- Mg$_2$Zn$_4$Se$_5$S (space group P1): HSE06 theoretical band gap 2.7 eV
- MnPtO$_4$ (space group C2/m): HSE06 theoretical band gap 2.2 eV
- SrLaVO$_4$ (space group Cmcm): HSE06 (remark: doubtful) theoretical band gap 0.7 eV
- W$_3$MoSe$_4$Te$_4$ (space group Cm), +2% strain along the [100] axis, no transverse cell relaxation: rev-vdW-DF2 theoretical band gap 0.9 eV
- Rb$_2$TiWN$_4$ (space group I$\bar{4}$), +2% biaxial (001) strain at constant perpendicular cell length: HISS+SOC theoretical band gap 3.1 eV
- ZrMnZn$_3$Hg (space group R3m), +0.8% uniaxial strain parallel to [0001]: HSE06 theoretical band gap 0.0 eV
- PbB$_2$S$_4$ (space group I422), at the lattice parameters of PbB$_2$Se$_4$: RS-DDH theoretical band gap 3.0 eV
- Be$_2$Ge$_2$P$_3$Sb (space group C2): HSE12s theoretical band gap 1.0 eV
- Nb$_2$S$_5$ (space group Pnma): HSE06 theoretical band gap 1.5 eV
- BaAu3Si (space group P4/nmm): r2SCAN+rVV10 theoretical band gap 0.0 eV
- Ag3Cu3P2S8 (space group P1): HSE06 theoretical band gap 2.5 eV; vs lab value: Ag1.5Cu1.5PS4 (alloy, Pmn21): band gap = 2.37 eV (diffuse reflectance)
- HfTiCu (space group P4/nmm), (110)-plane biaxial strain: +1.5%: HSE06 theoretical band gap 0.0 eV
- WInO$_4$ (space group P$\bar{3}$m1): r2SCANh theoretical band gap 5.1 eV
- U$_2$Cu$_2$In (space group P4/mbm): HSE06 (remark: not the ground state) theoretical band gap 0.0 eV
- CsS3Cl (space group R3m): LDA theoretical band gap 1.7 eV
- Fe7InCN (space group P42/mmc): r²SCAN theoretical band gap 0.0 eV
- Sn$_3$Si$_2$GeN$_8$ (space group Cm), P = 10 GPa: DD-RSH-CAM theoretical band gap 3.1 eV
- Nb$_5$V$_2$ (space group I4/mmm): PBEsol theoretical band gap 0.0 eV
- In$_3$AlN$_3$Sb (space group Pm), at the lattice parameters of Ga$_3$AlN$_3$Sb: r²SCAN theoretical band gap 0.0 eV
- Sr3LiPd3 (space group Cmcm), +5.4% shear strain between [010] and [100]: LDA theoretical band gap 0.0 eV
- Ba2TiO2S2 (space group P21/m): SOGGA theoretical band gap 2.5 eV
- Ba$_2$PtO$_2$F$_2$ (space group I4/mmm), (110)-plane biaxial strain: -2.4%: PBEsol theoretical band gap 0.0 eV
- TiCrB$_4$ (space group P6/mmm): r2SCAN+SOC theoretical band gap 0.0 eV
- Co2NiAl5 (space group R-3m), at 1.5 GPa: r²SCAN theoretical band gap 0.0 eV
- Zn2CdHg2Se2Te3 (space group P1), P1 order with 54% unlike pairs: PBEsol (remark: doubtful: the gap is so narrow that the bands may be crossed or inverted) theoretical band gap 0.1 eV
- WMn$_2$Zn (space group P4/mmm): HSE06 theoretical band gap 0.0 eV
- C$_2$H$_3$AgClN (space group P2$_1$/m), P = 3 GPa: DSH theoretical band gap 5.8 eV
- Li$_2$HCl (space group R$\bar{3}$m), +3% biaxial (0001) strain at constant perpendicular cell length: WC theoretical band gap 3.8 eV
- ZnCuAl$_4$O$_8$ (space group F$\bar{4}$3m): SCAN theoretical band gap 0.0 eV
- Ta$_8$Ru$_3$In (space group P4/mmm): HSE06 theoretical band gap 0.0 eV
- Nb$_{11}$Ru (space group Immm), +3% strain along the [010] axis, no transverse cell relaxation: r²SCAN theoretical band gap 0.0 eV
- C$_4$H$_4$GaI$_3$N$_2$ (space group P$\bar{1}$), P = 4 GPa: GLLB-SC theoretical band gap 3.1 eV